Calculated properties

Formula & Symmetry & Case & Functional & Remark & Result & experimental value \\
\hline
W$_{2}$AlC & P6$_{3}$/mmc, hexagonal & (10$\bar{1}$0)-plane biaxial strain: -1.5% & r²SCAN+D3(BJ) & - & volume 12.8 Å³/atom & - \\
CuPdP & F$\bar{4}$3m, cubic & - & MACE-MPA-0 (machine-learned potential) & - & shear modulus (Hill average) 33.19 GPa; Young's modulus (Hill average) 90.83 GPa; elastic constant C11 158.7 GPa; elastic constant C12 93.04 GPa; elastic constant C44 33.44 GPa; Poisson's ratio (Hill average) 0.368 & - \\
HgIn2SnI4 & C2/m & - & PBEsol & - & bulk modulus 20 GPa & - \\
LiScAuGa & F$\bar{4}$3m, cubic & - & PBEsol & - & hole mass (harmonic mean over directions) 0.380 m_e; shear modulus (Hill average) 53.81 GPa; Young's modulus (Hill average) 136.9 GPa; elastic constant C11 134.7 GPa; elastic constant C12 82.48 GPa & - \\
MoSi2-type Au2Al & I4/mmm & - & HSE06 & - & calculated band gap 0.00 eV & Au2Al (phase not stated): band gap 0 eV (metallic, no gap) \\
CaCl2-type PtO$_{2}$ & - & - & PBEsol & without LO-TO splitting & top optical phonon 704 cm-1 & PtO2 (α, P-3m1): highest zone-centre phonon 560 cm⁻¹ (Eg, highest of Raman-active modes only, Raman scattering) \\
Ca$_{3}$Tl$_{3}$SeS$_{2}$Cl$_{3}$ & Cm, monoclinic & +2% uniaxial deformation along [100], cell otherwise fixed & DD-r²SCANH & - & calculated smallest direct gap 4.287 eV & - \\
CrMo$_{3}$Ru$_{2}$ & R$\bar{3}$m, rhombohedral & under biaxial strain of +2.4% in the (11$\bar{2}$0) plane, other dimensions fixed & PBEsol & - & energy relative to the unstrained cell 29.95 meV/atom; mean in-plane stress, positive in tension 13.13 GPa & - \\
RbIO$_{3}$ & R3m, rhombohedral & - & PBEsol & - & volume 18.0 Å³/atom & RbIO3 (Pm-3m): volume 18.47 Å³/atom (diffraction) \\
Zn2SiGePAs3 & P1 & - & r²SCAN & doubtful & mean electron mass 0.18 m_e & - \\
NaAlHfO$_{4}$ & I$\bar{4}$, tetragonal & constrained to the NaAlVO$_{4}$ lattice & MACE-MPA-0 (machine-learned potential) & without LO-TO splitting & top optical phonon 809 cm-1 & - \\
KMgCuS$_{2}$ & P2/c, monoclinic & +1.5% shear deformation between [001] and [010] & DD-RSH-CAM & - & calculated smallest direct gap 4.951 eV & - \\
Pb4CdTeSe4 & I4/m & - & PET-MAD-S 1.6 (machine-learned potential) & - & shear modulus (Hill average) 18.92 GPa; Young's modulus (Hill average) 49.61 GPa; elastic constant C11 88.11 GPa; elastic constant C12 26.25 GPa; elastic constant C13 15.29 GPa; elastic constant C33 104.3 GPa & - \\
Sn$_{5}$GeSi$_{4}$C$_{2}$ & Cm, monoclinic & (001)-plane biaxial strain: -1% & mBJ & - & calculated band gap 0.00 eV & - \\
CsKS & P4/nmm & - & PET-OMAD-S (machine-learned potential) & - & energy of formation -1.08 eV/atom & - \\
InGa$_{3}$Sb$_{4}$ & Pmm2, orthorhombic & - & HSE06 & - & volume 30.4 Å³/atom & - \\